When HgAg4 (Immm, No. 71) is calculated with HSE12, the cell volume per atom is 18.5 Å3/atom.
We ran DFT (LDA) on SrSiS3 (Pm-3m, No. 221) and found that its cell volume per atom is 19.2 Å3/atom.
When Pb2Cd3Se3Te2 (R3m, No. 160) is calculated with DFT (r2SCAN), the cell volume per atom is 35.3 Å3/atom.
When In2NP (P3m1, No. 156) (P3m1 order with 25% unlike pairs) is calculated with DFT (r2SCAN), the cell volume per atom is 20.3 Å3/atom.
When Cu2ZnGeTe4 (Ama2, No. 40) (-0.75% uniaxial strain along [010]) is calculated with SG4, the cell volume per atom is 26.4 Å3/atom.
When Cu4ZnCdSn2S8 (C2, No. 5) (+2% biaxial strain in the (001) plane) is calculated with hybrid DFT (HSE06), the cell volume per atom is 21.4 Å3/atom.
We ran SevenNet-l3i5 (machine-learned potential) on Y2CoPt (P4/mmm, No. 123) and found that its cell volume per atom is 20.4 Å3/atom.
We ran PET-OMat-S (machine-learned potential) on Hf2SnO (Fdd2, No. 43) (at 6 GPa) and found that its cell volume per atom is 17.5 Å3/atom.
We ran DFT-PBEsol on Pb5SnSe3S3 (P4/mmm, No. 123) and found that its cell volume per atom is 26.7 Å3/atom.
We ran DFT (r2SCAN) on SiGe4C3 (I-42m, No. 121) (+3% biaxial strain in the (100) plane) and found that its cell volume per atom is 14.6 Å3/atom.
We ran rev-vdW-DF2 on Ta2Te3 (C2/m, No. 12) (+1% biaxial strain in the (001) plane) and found that its cell volume per atom is 26.7 Å3/atom. Experimentally, unstrained Ta2Te3 (C2/m) has a volume of 25.83 Å³/atom (diffraction).
When SrIn2SnO6 (R-3, No. 148) is calculated with DFT (r2SCAN), the cell volume per atom is 15.7 Å3/atom.
When N-Nb2O5 (C2/m) (+2% biaxial strain in the (001) plane) is calculated with DFT-PBEsol, the cell volume per atom is 14.5 Å3/atom. When unstrained Nb2O5 (C2/c) is measured, the volume is 11.91 Å³/atom (diffraction).
We ran hybrid DFT (HSE06) on TaNb2Mo2W6 (Cm, No. 8) (-3% biaxial strain in the (100) plane) and found that its cell volume per atom is 15.7 Å3/atom.
We ran DFT (r2SCAN) on TaNiPt (C2/m, No. 12) (at 4.5 GPa) and found that its cell volume per atom is 14.5 Å3/atom.
When CaGa2Te4 (P-42m) is calculated with PET-MAD-S 1.6 (machine-learned potential), the cell volume per atom is 36.7 Å3/atom.